First-principles data

With r²SCAN, we obtain for calcite-type InBO3 in R-3c a calculated band gap of 3.6 eV. As measured, InBO3 (R-3c) has a band gap of 5.4 eV (powder).
Calculations on intermetallic Rh2CoSn in I4/mmm with r²SCAN yield a density of 10.83 g/cm³, a cohesive energy of 4.98 eV/atom and a states at Fermi level of 0.347 per eV per atom.
With r²SCAN, we obtain for Hg4SO4 in C222 a volume of 22 Å³ per atom.
With r²SCAN, we obtain for Li2Ni5H7 in C2/m a net magnetic moment of 0.0 μB per atom.
Calculations on CsGeBr2Cl in P3m1 with r²SCAN+rVV10 yield a net magnetic moment of 0.0 μB per atom.
Calculations on TlAlSi2Te5 in P1 with r²SCAN+rVV10 yield a volume of 33 Å³ per atom.
With r²SCAN+U, we obtain for the sodium iron oxide Na4FeO5 in P4/n a largest atomic moment of 2.43 μB, a magnetisation of 0.00 T and a lead of parallel spins over the best other order of -6 meV per magnetic atom.
Calculations on beta-MnO2 with r²SCAN+U+rVV10 yield a net magnetic moment of 0.0 μB per atom.